According to revPBE+D3, rhombohedral Sb$_2$Te$_3$ has a polycrystalline shear modulus G of 29.4 GPa, an isotropic Young's modulus of 72.4 GPa, an isotropic Poisson's ratio of 0.230, a single-crystal elastic constant C11 of 88.6 GPa, a single-crystal elastic constant C12 of 18.5 GPa and a single-crystal elastic constant C13 of 32.0 GPa. In the lab, it shows a shear modulus of 18 GPa (polycrystal, 300 K, resonant ultrasound) and a Young's modulus of 45 GPa (polycrystal, 300 K, resonant ultrasound).

According to PBE0, gamma′-Ni3Al (Pm-3m) has a polycrystalline shear modulus G of 90.9 GPa, an isotropic Young's modulus of 234 GPa, an isotropic Poisson's ratio of 0.290, a single-crystal elastic constant C11 of 249 GPa, a single-crystal elastic constant C12 of 155 GPa and a single-crystal elastic constant C13 of 155 GPa. When it is measured, the shear modulus is 77.3 GPa (L1_2), the Young's modulus is 201 GPa (γ', polycrystalline average), the Poisson's ratio is 0.305 (polycrystal, 298 K), the C11 is 230 GPa (L1_2, extrapolated to 0 K) and the C12 is 148.6 GPa (cubic L12, single crystal).

According to revPBE+D3, Li$_2$B$_4$O$_7$ (I4$_1$cd) has a polycrystalline shear modulus G of 43.2 GPa, an isotropic Young's modulus of 96.3 GPa, an isotropic Poisson's ratio of 0.114, a single-crystal elastic constant C11 of 130 GPa, a single-crystal elastic constant C12 of -5.2 GPa and a single-crystal elastic constant C13 of 25.3 GPa. As measured, it has a C11 of 126.7 GPa (single crystal), a C12 of 0.5 GPa (single crystal) and a C13 of 30 GPa (single crystal).

According to SCAN, CaB$_6$ (Pm-3m) has a polycrystalline shear modulus G of 93.9 GPa, an isotropic Young's modulus of 235 GPa, an isotropic Poisson's ratio of 0.251, a single-crystal elastic constant C11 of 462 GPa, a single-crystal elastic constant C12 of 4.6 GPa and a single-crystal elastic constant C13 of 4.6 GPa. In experiments on CaB6 (Pm-3m), the Young's modulus is 452 GPa (CaB6 type).